Calculated properties

HfNbN2 in No. 187 (uniaxially strained by -1% along [11-20]) was studied in DFT-PBEsol, where its volume per atom equals 10.8 Å^3/atom. alpha-PbO2-type SnO2 in Pbcn was studied in DFT-PBE, where its volume per atom equals 12.4 Å^3/atom. As measured, SnO2 (P42/mnm) has a volume of 11.92 Å³/atom (diffraction).